First-principles data

According to DFT-PBE, bcc Mo has a mean density of states in a window of roughly ±0.4 eV centred on EF of 0.663 states/eV per atom, an orientationally averaged unscreened plasma frequency of 8.538 eV and a direction-averaged resistivity scaling figure of merit (ρ0λ) of 6.096 10⁻¹⁶ Ω m². When Mo (Im-3m) is measured, the plasma energy is 5.78 eV (from infrared Drude fit, optical). When Mo (Im-3m) is measured, the product of resistivity and mean free path is 7.7 10⁻¹⁶ Ω m² (film, 295 K, by Fuchs' model, Fuchs-Sondheimer fit of resistivity against thickness).

At the AM05 level, Ca3Pb [Pm-3m, cubic] (remark: doubtful) shows a mean density of states in a window of roughly ±0.4 eV centred on EF of 0.384 states/eV per atom.

According to SCAN, Be8Cu2MgCd [P-4m2, tetragonal] (superlattice, 1/1 stacking) (remark: doubtful) has a mean density of states in a window of roughly ±0.4 eV centred on EF of 0.179 states/eV per atom.

At the DFT-PBE level, ordered Zr0.5Ti0.5N [P-3m1, trigonal] (superlattice, 2/2 stacking) shows a mean density of states in a window of roughly ±0.4 eV centred on EF of 0.357 states/eV per atom.

At the DFT-PBEsol level, Mn2Cu2Cd2AlIn [P4mm] (2 + 2 superlattice) shows a mean density of states in a window of roughly ±0.4 eV centred on EF of 0.510 states/eV per atom.

According to DFT-PBE, Co2Cu2AlGaAs2 [P21, monoclinic] (superlattice, 2/2 stacking) has a mean density of states in a window of roughly ±0.4 eV centred on EF of 0.446 states/eV per atom.

According to rSCAN, HfZr3C2N2 [Pmm2, orthorhombic] (superlattice, 2/2 stacking) has a mean density of states in a window of roughly ±0.4 eV centred on EF of 0.191 states/eV per atom.

At the DFT (LDA) level, Au [Fm-3m, cubic] (remark: doubtful) shows a mean density of states in a window of roughly ±0.4 eV centred on EF of 0.285 states/eV per atom.

According to DFT-PBE, CdB [P63/mmc, hexagonal] (remark: doubtful) has a mean density of states in a window of roughly ±0.4 eV centred on EF of 0.278 states/eV per atom.

At the DFT-r2SCAN level, NiAuZn2 [P4/mmm, tetragonal] shows a mean density of states in a window of roughly ±0.4 eV centred on EF of 0.354 states/eV per atom.

According to DFT-PBEsol, Co4NiPtCu2 [P2/m, monoclinic] (superlattice, 2/2 stacking) has a mean density of states in a window of roughly ±0.4 eV centred on EF of 1.215 states/eV per atom, a spin polarization near the Fermi level of -66.03 % and a maximum local spin moment of 1.757 Bohr magnetons.

At the DFT-PBEsol level, Li2MgAg [P4/mmm, tetragonal] (superlattice, 1/1 stacking) shows a mean density of states in a window of roughly ±0.4 eV centred on EF of 0.343 states/eV per atom, an arithmetic mean of the Voigt and Reuss shear moduli of 15.45 GPa, a VRH-averaged elastic modulus E of 40.57 GPa and a Poisson's ratio (Hill) of 0.312.

According to rev-vdW-DF2, NbSSe [R3m] has a mean density of states in a window of roughly ±0.4 eV centred on EF of 0.702 states/eV per atom.

At the DFT-PBEsol level, hcp Co [P63/mmc] (remark: doubtful) shows a mean density of states in a window of roughly ±0.4 eV centred on EF of 0.979 states/eV per atom and a spin polarization near the Fermi level of -46.90 %.

At the DFT-PBEsol level, FeCoPt [I4mm, tetragonal] shows a mean density of states in a window of roughly ±0.4 eV centred on EF of 1.146 states/eV per atom, a spin polarization near the Fermi level of -45.22 % and a maximum local spin moment of 2.723 Bohr magnetons.

At the rSCAN level, CoPtNi4Cu2 [P3m1, trigonal] (superlattice, 1/1 stacking) shows a mean density of states in a window of roughly ±0.4 eV centred on EF of 0.996 states/eV per atom, a spin polarization near the Fermi level of -68.57 % and a maximum local spin moment of 2.033 Bohr magnetons.

At the DFT-PBEsol level, L12 NbCo3 [Pm-3m, cubic] shows a mean density of states in a window of roughly ±0.4 eV centred on EF of 1.021 states/eV per atom.

At the DFT-r2SCAN level, YNiCo [Imma, orthorhombic] shows a mean density of states in a window of roughly ±0.4 eV centred on EF of 0.748 states/eV per atom, a spin polarization near the Fermi level of -46.76 % and a maximum local spin moment of 1.345 Bohr magnetons.

According to PW91, TaTiCN [P3m1, trigonal] has a mean density of states in a window of roughly ±0.4 eV centred on EF of 0.430 states/eV per atom.

At the DFT (LDA) level, SnPbZrRuO6 [R3m] (2 + 2 superlattice) shows a mean density of states in a window of roughly ±0.4 eV centred on EF of 0.374 states/eV per atom, a spin polarization near the Fermi level of -45.19 % and a maximum local spin moment of 1.324 Bohr magnetons.

At the LAK level, HfTiTaNbN4 [P2/m, monoclinic] (superlattice, 1/1 stacking) shows a mean density of states in a window of roughly ±0.4 eV centred on EF of 0.385 states/eV per atom.

At the DFT-PBEsol level, VTaC2 [R-3m, rhombohedral] shows a mean density of states in a window of roughly ±0.4 eV centred on EF of 0.428 states/eV per atom.

At the DFT (LDA) level, Mg2Zn2SSeTe2 [P4mm, tetragonal] (superlattice, 1/1 stacking) shows a mean density of states in a window of roughly ±0.4 eV centred on EF of 0.137 states/eV per atom.

At the WC level, PdPtGeSi [P21, monoclinic] (superlattice, 2/2 stacking) shows a mean density of states in a window of roughly ±0.4 eV centred on EF of 0.287 states/eV per atom.